## CrMoN (space group P4/nmm, #129), cell parameters taken from NbCrN
PBEsol+DMFT results
calculated band gap: 0.00 eV

## HfZnN$_{2}$ (space group P3m1, #156), pressurized to 5 GPa
DFT (r2SCAN) results
change in volume: -2.294 %

## Cu$_{2}$BeGeTe$_{4}$ (space group I$\bar{4}$2m, #121)
DFT (r2SCAN) results
volume: 25.7 Å³/atom

## HgRb$_{2}$SiSe$_{4}$ (space group I$\bar{4}$2m, #121), cell parameters taken from K$_{2}$HgSiSe$_{4}$
HISS results
calculated smallest direct gap: 3.374 eV

## anticotunnite Li$_{2}$O, under uniaxial strain of -1% in the [010] direction
hybrid DFT (HSE06) results
calculated smallest direct gap: 7.609 eV

## RbMoTeO6 (space group P312), +1% uniaxial strain along [0001]
PET-OMat-S (machine-learned potential) results
volume: 17.8 Å³/atom

## delafossite CuGaO2 (space group R-3m), +1.6% uniaxial strain along [0001], other dimensions held
DFT (r2SCAN) results
lowest optical phonon at the zone centre (negative if imaginary): 132.7 cm⁻¹
mean electronic relative permittivity: 5.496
long-wavelength refractive index (mean over directions): 2.344
birefringence (extraordinary less ordinary index): -0.289

## Al$_{2}$BaSi$_{2}$O$_{8}$ (space group P$\bar{3}$, #147)
r2SCAN0 results
calculated smallest direct gap: 7.952 eV

## Cd$_{2}$KCsSPo$_{2}$ (space group Cm, #8)
mBJ results
remark: doubtful
hole mass (harmonic mean over directions): 0.575 m_e

## ZrTiN2 (space group P-3m1)
DFT (PBEsol) results
formation energy: -1.79 eV/atom

## CuGa3P2Te2 (space group P-4m2)
HISS results
remark: doubtful
mean electron effective mass: 0.24 m_e

## Be$_{4}$Li$_{4}$AsP$_{3}$ (space group Imm2, #44)
DFT (r2SCAN) results
volume: 14.5 Å³/atom

## Ga2AlN3 (space group P3m1), at 10 GPa
G0W0+BSE results
refractive index at 589 nm with excitons: 2.196

## Sr4AlGa3O10 (space group Fmm2)
HSE06+BSE results
refractive index at 589 nm with excitons: 1.933

## IrRu3 (space group Pm-3m)
r2SCAN+rVV10 results
volume: 13.6 Å³/atom

## AlPdCuZr (space group F$\bar{4}$3m, #216)
mBEEF results
formation energy: -0.72 eV/atom

## Sr2ThS4 (space group Cmmm)
DFT (PBEsol) results
shear modulus (Hill average): 23.77 GPa
Young's modulus (Hill average): 59.04 GPa
Poisson's ratio (Hill average): 0.242
longitudinal speed of sound in a polycrystal: 4.079 km/s
transverse speed of sound in a polycrystal: 2.380 km/s

## Ga$_{3}$InP$_{3}$As (space group R3m, #160)
DFT (r2SCAN) results
calculated smallest direct gap: 0.767 eV

## TiSnSiGeO$_{7}$ (space group P1, #1)
hybrid DFT (HSE06) results
calculated smallest direct gap: 2.848 eV

## TiLa$_{2}$MgO$_{6}$ (space group C2/m, #12), under uniaxial strain of -1.2% in the [001] direction
DFT (PBEsol) results
volume: 11.9 Å³/atom
experimental value: unstrained TiLa2MgO6 (P21/c): volume 12.10 Å³/atom (diffraction)

## ordered GeSe$_{0.5}$Te$_{0.5}$ (space group R3m, #160), under uniaxial strain of +1.5% in the [1$\bar{1}$00] direction
rVV10 results
energy relative to the unstrained cell: 0.914 meV/atom
uniaxial stress, positive in tension: 0.684 GPa

## Pb4ZnS3Se2 (space group I4mm)
DFT (r2SCAN) results
density: 7.236 g/cm³
mean distance to the nearest neighbour: 2.660 Å
lattice constant a: 4.222 Å
mean distance from the Zn site to its 6 nearest neighbours: 2.801 Å

## BaPdLiIn (space group R3m)
hybrid DFT (HSE06) results
density of states within about 0.2 eV of the Fermi level: 0.709 states/eV per atom
mean Fermi velocity: 4.362 10⁵ m/s

## InGaP2 (space group R3m), on the lattice of InGaAs2
DFT (PBEsol) results
remark: without LO-TO splitting
highest zone-center phonon frequency: 318 cm-1
experimental value: unstrained InGaP2 (alloy, F-43m): highest zone-centre phonon 372 cm⁻¹ (infrared transmission)